Calculated properties

SrMg2F6 (P-31m, trigonal) / DFT (r2SCAN) / shear modulus μ 34 GPa / E-modulus 87 GPa
Cu12PtO4(PO4)3 (Cm, monoclinic) / DFT (r2SCAN) (remark: the magnetic order is undecided) / magnetic moment per atom 0.03 μB/atom
Ge2OsSi21O48 (P1) / DFT (r2SCAN) / B_0 40 GPa
nordenskiöldine (CaSn(BO3)2) / hybrid DFT (HSE06) / theoretical bandgap 5.96 eV
CuScSnS3 (Cmc21) / hybrid DFT (HSE06) / theoretical minimum direct band gap 2.13 eV / theoretical E_g^SOC 1.96 eV
rock-salt zirconium mononitride (Fm-3m, cubic), (100) facet / RPBE (remark: on (100), O next to Zr, H to N and Zr) / activation barrier E_a for H2O(ads) dissociation calculated with the RPBE functional 0.27 eV / RPBE transition-state energy for H2O dissociation -0.048 eV
beta-bismuth orthoniobate / G0W0 with spin-orbit coupling / theoretical bandgap 4.04 eV [experiment: band gap 3.36 eV (powder, diffuse reflectance)]
InTi3N2 (P63/mmc, hexagonal), (10-12) facet / DFT (r2SCAN) / work function φ 3.44 eV
ZnTi3N2 (P63/mmc), (10-11) surface / DFT (r2SCAN) / surface energy γ 1.90 J/m²
ScRhSi2 (Pnma) / DFT (r2SCAN) / magnetic moment per atom 0.00 μB/atom
Au5Al (C2/m, monoclinic) / DFT (r2SCAN) / ρ_calc 16.37 g/cm³ / E_hull (compound itself excluded from the hull) 35 meV/atom / energy of cohesion 3.59 eV/atom / total DOS at the Fermi energy 0.27 per eV per atom
YTeF (Cmcm, orthorhombic), (010) facet / DFT (r2SCAN) / ionization potential (IP) 4.46 eV
bixbyite indium sesquioxide, carriers: electrons, level: amset, length: 16, thickness: 5, oxide: 1, gates: 2, supply: 0.7, off: -8 / DEVSIM, from AMSET on r2SCAN's bands / I_on (n-type FET) 1178 μA/μm
TiPtZn2 (F-43m, cubic), (110) facet / RPBE / H adsorption energy (RPBE) -0.34 eV / CO adsorption energy (RPBE) -1.397 eV / RPBE-calculated ΔE_ads(H) − ΔE_ads(CO) 1.06 eV
Fe8Co (I4/mmm, tetragonal) / DFT (r2SCAN) / ρ_calc 8.01 g/cm³ / E_hull (compound itself excluded from the hull) 2 meV/atom / energy of cohesion 4.73 eV/atom / total DOS at the Fermi energy 0.71 per eV per atom
FeSi-type manganese silicide, (201) facet / DFT (r2SCAN) / surface energy γ 1.85 J/m²